Simulation summary

DD-RSH-CAM gives C28H30O2S2 (P-1, triclinic) (at 1 GPa) a calculated smallest direct gap of 2.522 eV.
revTPSS predicts that SrHSeBr (P6_3mc, hexagonal) has a hole mass (harmonic mean over directions) of 1.325 m_e.
DFT (LDA) predicts that BaZrIrAl (F-43m, cubic) has an energy of formation of -0.1 eV/atom.
DFT (r2SCAN) gives RuAl2 (Fm-3m, cubic) (on the lattice of PtAl2) a mean distance to the nearest neighbour of 2.555 Å and a mean distance from the Ru site to its 8 nearest neighbours of 2.555 Å.
MACE-MPA-0 (machine-learned potential) gives CuGaO2 (Pna2_1, orthorhombic) (-2.4% biaxial strain in the (010) plane, other dimensions held) an energy relative to the unstrained cell of 6.180 meV/atom and a mean in-plane stress, positive in tension of -3.921 GPa.
DFT (r2SCAN) predicts that NbIr (Pnma, orthorhombic) has a density of states within about 0.4 eV of the Fermi level of 0.707 states/eV per atom.
CHGNet 0.3.0 (machine-learned potential) gives reidite (ZrSiO4) (+1.5% biaxial strain in the (110) plane) a volume of 10 Å³/atom. Experiment gives unstrained ZrSiO4 (I41/a) a volume of 9.81 Å³/atom (diffraction).
hybrid DFT (HSE06) gives Sc2LiGa2 (P4/mbm, tetragonal) a calculated band gap of 0.0 eV.